Calculated properties

NaAlSe2 (space group I-42d, #122), neutral V_Se, simulation box of 32 atoms / r2SCAN / computed maximum bandgap in the neighbourhood of the Fermi energy: 2.909 eV / computed energy gap between occupied and unoccupied states: 2.909 eV
Rh2O3(II)-type Al2O3, H_O (site 1 of 2), substituted fraction x = 1/24 / mBEEF / computed maximum bandgap in the neighbourhood of the Fermi energy: 4.876 eV / computed energy gap between occupied and unoccupied states: 1.256 eV; vs measured: undoped Al2O3 (α, corundum, R-3c): band gap = 8.75 eV
Sr6SeTe5 (space group C2/m, #12), Cl_Te (site 1 of 3), substituted fraction x = 1/15 / PBEsol / computed maximum bandgap in the neighbourhood of the Fermi energy: 1.629 eV / computed energy gap between occupied and unoccupied states: 0.000 eV
MgSnP2O8 (space group C2/m), Pb substituting for Sn, 1 in 4 / HSEsol / computed maximum bandgap in the neighbourhood of the Fermi energy: 3.402 eV / computed energy gap between occupied and unoccupied states: 3.402 eV
SrB2C2 (space group I4/mcm, #140), Ga_B, substituted fraction x = 1/16 / HSE06 / computed maximum bandgap in the neighbourhood of the Fermi energy: 0.795 eV / computed energy gap between occupied and unoccupied states: 0.795 eV
K2Li3I5 (space group C2/m), Na substituting for Li (4-fold site), 1 in 9 / B1WC / computed maximum bandgap in the neighbourhood of the Fermi energy: 4.823 eV / computed energy gap between occupied and unoccupied states: 4.823 eV
CaAl2O4 (space group P2_1/m, #11) / HSE06 / computed maximum bandgap in the neighbourhood of the Fermi energy: 6.920 eV / computed energy gap between occupied and unoccupied states: 6.920 eV
MgZn3O4 (space group Cmmm, #65), Sn_Zn (site 2 of 2), substituted fraction x = 1/12 / RS-DDH / computed maximum bandgap in the neighbourhood of the Fermi energy: 1.942 eV / computed energy gap between occupied and unoccupied states: 1.942 eV; vs measured: Mg0.25Zn0.75O (alloy, wurtzite, P63mc): band gap = 3.8 eV (film, 300 K, optical absorption)
Na2LiRhH6 (space group P-3m1, #164), Cd_Na, substituted fraction x = 1/6 / HSE06 / computed maximum bandgap in the neighbourhood of the Fermi energy: 3.324 eV / computed energy gap between occupied and unoccupied states: 0.000 eV
MgCu2SnSe4 (space group I-4) / CAM-B3LYP+SOC (remark: doubtful) / computed maximum bandgap in the neighbourhood of the Fermi energy: 3.630 eV
ilmenite-type LiNbO3, Zn_Nb, 25% Zn substitution / DD-r2SCANH (remark: doubtful) / computed maximum bandgap in the neighbourhood of the Fermi energy: 3.171 eV; vs measured: undoped LiNbO3 (trigonal, R3c): band gap = 4.2 eV (single crystal)
GaSi3C3N (space group Pm, #6), Ge_C (site 2 of 3), substituted fraction x = 1/12 / HSE12 / computed maximum bandgap in the neighbourhood of the Fermi energy: 3.322 eV / computed energy gap between occupied and unoccupied states: 3.322 eV